Computed values

an optimally tuned hybrid with spin-orbit coupling gives In2MoO6 (P42/mnm) a computed electronic band gap of 2.59 eV.
r2SCAN gives Li2MgZrO4 (I-4m2) a computed electronic band gap of 3.68 eV.
HSE06 predicts that NiGeO3 (R-3) has a computed electronic band gap of 4.76 eV.
DD-r2SCANH with spin-orbit coupling gives Ca4Bi2O9 (P-3c1) a computed electronic band gap of 4.16 eV.
DD-r2SCANH with spin-orbit coupling predicts that Al2GeTe (I-42d) has a computed electronic band gap of 1.61 eV.
TASK gives Mg2Cd3Se5 (I-4m2) a computed electronic band gap of 2.87 eV.
HSE06 predicts that Ag3BiMg2O6 (R-3c) has a computed electronic band gap of 1.53 eV.
HSE06 gives Cu2ZnGeTe2S2 (Fmm2) a computed electronic band gap of 0.44 eV.
evGW0 predicts that K2SnP2S6 (P-3) has a computed electronic band gap of 1.85 eV.
HSEsol predicts that LaAgF4 (P-6) has a computed electronic band gap of 4.79 eV.
HSE06 gives AgCoF6 (P-1) a computed electronic band gap of 2.24 eV.
r2SCAN predicts that NiCrO4 (Cmcm) has a computed electronic band gap of 1.66 eV.
r2SCAN+rVV10 gives Sc4Bi3 (I-43d) a computed electronic band gap of 0.00 eV.
r2SCAN gives TlMn2Se4 (P2/m) a computed electronic band gap of 0.00 eV.
HSE06 predicts that Sr3MoN4 (C2/c) has a computed electronic band gap of 3.04 eV.
HSE06 gives Ca3WO6 (R-3) a computed electronic band gap of 4.91 eV. Experimentally, Ca3WO6 (P21/c) has a band gap of 3.6 eV (powder, diffuse reflectance).
HSE06 gives GaAlN2 (P3m1) a computed electronic band gap of 4.25 eV.
HSE06 predicts that CaMnSi (P4/nmm) has a computed electronic band gap of 0.43 eV.
HSE06 predicts that K2SnTe2 (Cmc2_1) has a computed electronic band gap of 1.73 eV.
HSE06 gives Mg2Si2AsP3 (C2) a computed electronic band gap of 1.93 eV.
HSE06 gives SiS2 (P21/c) a computed electronic band gap of 4.12 eV.
optB86b-vdW predicts that Tb2CI2 (P-3m1) (remark: 4f levels left out) has a computed electronic band gap of 0.30 eV.
HSE06 gives CuNbO3 (C2/m) a computed electronic band gap of 2.21 eV. As measured, it has a band gap of 2.0 eV (approximate value).
HSE06 gives BaMo2O4(PO4)2 (P2_1/c) a computed electronic band gap of 4.49 eV.
HSE06 gives La3ScO6 (R-3) a computed electronic band gap of 5.63 eV.
HSE06 predicts that Li3PaO4 (I4/mmm) has a computed electronic band gap of 5.06 eV.
r2SCAN predicts that GdGa3(BO3)4 (R32) has a computed electronic band gap of 4.29 eV.
HSE06 predicts that AgZnInTe3 (C222_1) has a computed electronic band gap of 1.27 eV.
r2SCANh predicts that Ca2HoTaO6 (P21/c) (remark: 4f levels left out) has a computed electronic band gap of 5.50 eV.
r2SCAN predicts that La5SiTe4 (I4/m) has a computed electronic band gap of 0.00 eV.
r2SCAN gives Sr2Ru3Ga (R-3m) a computed electronic band gap of 0.00 eV.
r2SCAN0 gives beta-HfB2O5 a computed electronic band gap of 7.44 eV.